Within PBE+D3(BJ), HfSeTe (P3m1) (-1.5% uniaxial strain along [1-100]) is found to have a calculated bandgap of 0.00 eV.
ordered Mg₀.₇₅Cd₀.₂₅O (Pm3̄m, No. 221) ((001)-plane biaxial strain: +1%) was studied in PBE+D3(BJ), where its calculated bandgap equals 1.02 eV.
Within HSE03, ScGaO₃ (Pnma, No. 62) is found to have a calculated bandgap of 5.87 eV.
10H-SiC (P3m1, No. 156) ([11̄00] axis strained uniaxially by +3.6%) was studied in GFN1-xTB (tight binding), where its calculated bandgap equals 2.18 eV. Measurements on unstrained SiC (phase not stated) find a band gap of 2.86 eV (single crystal, 300 K, optical absorption).
Within PW91, GeCSe₄ (Cc, No. 9) is found to have a calculated bandgap of 1.18 eV.
hexagonal GeSb4Te7 (P-3m1) was studied in HSE03 (remark: doubtful: the step to a band edge, which was taken from another method's bands, may not hold here), where its calculated bandgap equals 0.30 eV. As measured, GeSb4Te7 (amorphous) has an optical gap of 0.5 eV (film, optical transmission).
Within GW (G0W0@PBE), In₂Al₂P₃As (Pm, No. 6) is found to have a calculated bandgap of 1.57 eV.
Within HSE06@PBE, an atomically thin sheet of Bi₂In₂Se₃TeS₂ is found to have a calculated bandgap of 1.91 eV.
ordered W₀.₅Mo₀.₅O₃ (P4mm, No. 99) (pressurized to 4.5 GPa) was studied in LDA (remark: doubtful: the gap is so narrow that the bands may be crossed or inverted), where its calculated bandgap equals 0.13 eV.
ordered Zn₀.₈₇₅Cd₀.₁₂₅S (P3m1, No. 156) was studied in LDA, where its calculated bandgap equals 2.18 eV.
Within HSE, SrCaZr₂O₆ (P4/mmm, No. 123) is found to have a calculated bandgap of 4.83 eV.
An atomically thin sheet of BiSb₃Se₂Te₄ (in-plane uniaxial ε = -0.8%, ⊥ shortest lattice translation) was studied in GGA-PBEsol, where its calculated bandgap equals 0.65 eV.
Within r²SCAN, C54 TiSi2 (Fddd) (+3% biaxial strain in the (010) plane, other dimensions held) is found to have a calculated bandgap of 0.00 eV. Experiment gives unstrained TiSi2 (Fddd) a band gap of 0 eV (a metal, no gap).
Cs₂PbGeI₆ (Fm3̄m, No. 225) ((001)-plane biaxial strain: +2%) was studied in HSE06@PBE, where its calculated bandgap equals 1.25 eV.
AuIn₃As₂Se₂ (P4̄m2, No. 115) was studied in GGA-PBEsol, where its calculated bandgap equals 0.00 eV.
PbCdS₂ (R3̄m, No. 166) was studied in HSE, where its calculated bandgap equals 1.43 eV.